Calculated properties

Al6Cu3Ni2Co (Pm) | PBEsol | density of states within about 0.4 eV of the Fermi level: 0.316 states/eV per atom | spin polarisation near the Fermi level: -1.73 % | largest spin moment on one atom: 0.179 μB
CoRh5 (P4/mmm) | rMS-RPBEl | density of states within about 0.4 eV of the Fermi level: 1.262 states/eV per atom | largest spin moment on one atom: 1.968 μB
Al2CuIr2MnZr2 (P-4m2), P-4m2 atomic arrangement with 100% mixed pairs | MS-PBEl | density of states within about 0.4 eV of the Fermi level: 0.455 states/eV per atom
Ni6SnCo (P4/mmm) | SOGGA | density of states within about 0.4 eV of the Fermi level: 1.162 states/eV per atom | spin polarisation near the Fermi level: -51.73 % | largest spin moment on one atom: 1.793 μB
Ga12AuPtSr2 (I4/mmm) | r2SCAN+SOC | density of states within about 0.4 eV of the Fermi level: 0.269 states/eV per atom
InSb2Se4 (C2/m), C2/m order with 47% unlike pairs | r2SCAN+D3(BJ) | density of states within about 0.4 eV of the Fermi level: 0.301 states/eV per atom | energy relative to the C2/m order with 40% unlike pairs: -3.354 meV/atom
Rh2FeS4 (P-1) | r2SCAN | density of states within about 0.4 eV of the Fermi level: 0.260 states/eV per atom | largest spin moment on one atom: 3.301 μB
CrMo2WC4 (Pmm2), Pmm2 atomic arrangement with 67% mixed pairs | r2SCAN | density of states within about 0.4 eV of the Fermi level: 0.240 states/eV per atom | energy relative to the Pmm2 order with 44% unlike pairs: 6.621 meV/atom
Ti2W3Si2C7 (R3m) | optB88-vdW (remark: doubtful: the average over energy may be far from the value at the Fermi level itself, and can even change the other way) | density of states within about 0.4 eV of the Fermi level: 0.411 states/eV per atom
GaCaP2O8 (C2/m), using the BaGaP2O8 cell parameters | r2SCAN | density of states within about 0.4 eV of the Fermi level: 0.674 states/eV per atom
Co2WMnTi8 (C2/m) | BEEF-vdW | density of states within about 0.4 eV of the Fermi level: 1.346 states/eV per atom
Co3Y (R-3m) | r2SCAN | density of states within about 0.4 eV of the Fermi level: 0.891 states/eV per atom | spin polarisation near the Fermi level: -56.96 % | largest spin moment on one atom: 1.772 μB; vs measured: ordered moment 0.8 μB (single crystal, for Co, polarised neutron diffraction)
In4SiS3 (Fmmm) | HSE06 | density of states within about 0.4 eV of the Fermi level: 0.215 states/eV per atom
Pb3Si13 (R3m), uniaxial strain ∥ [0001]: +3%, transverse dimensions constant | r2SCAN | density of states within about 0.4 eV of the Fermi level: 0.154 states/eV per atom | energy relative to the unstrained cell: 9.501 meV/atom | uniaxial stress, positive in tension: 4.160 GPa
AlPt2 (Pmma) | TASK | density of states within about 0.4 eV of the Fermi level: 0.218 states/eV per atom
Nb2CoLaO7Br (P4/mmm), +1.5% (001) biaxial strain, out-of-plane dimension fixed | TASK | density of states within about 0.4 eV of the Fermi level: 0.241 states/eV per atom | spin polarisation near the Fermi level: -97.21 % | largest spin moment on one atom: 2.702 μB